{"compound": "As3P", "space_group": "No. 166", "method": "DFT (LDA)", "V/N [A^3/atom]": 19.4}
{"compound": "zinc-blende AlAs", "space_group": "No. 216", "experiment": "volume = 22.67 Å³/atom (diffraction)", "method": "DFT-r2SCAN", "V/N [A^3/atom]": 22.9}
{"compound": "aluminum indium gallium phosphide (AlIn2GaP4)", "space_group": "No. 111", "method": "GFN1-xTB (tight binding)", "V/N [A^3/atom]": 23.9}
{"compound": "zinc-blende CdSe", "space_group": "F-43m", "experiment": "CdSe (P63mc): volume = 28.05 Å³/atom (diffraction)", "method": "DFT-PBE", "V/N [A^3/atom]": 29.8}
{"compound": "strontium magnesium zinc nitride (Sr4MgZnN4)", "space_group": "No. 65", "method": "DFT-PBEsol", "remark": "doubtful: it relaxed to a cell whose proportions differ from the given one's by over 8%", "V/N [A^3/atom]": 19.2}
{"compound": "rubidium tantalum oxide (Rb3TaO8)", "space_group": "No. 121", "experiment": "volume = 16.76 Å³/atom (diffraction)", "method": "MACE-MPA-0 (machine-learned potential)", "V/N [A^3/atom]": 17.8}
{"compound": "zinc-blende GaP", "space_group": "F-43m", "experiment": "volume = 20.24 Å³/atom (diffraction)", "method": "rSCAN", "V/N [A^3/atom]": 20.5}
{"compound": "tetragonal YOCl", "experiment": "volume = 16.75 Å³/atom (diffraction)", "method": "DFT-PBE", "V/N [A^3/atom]": 17.2}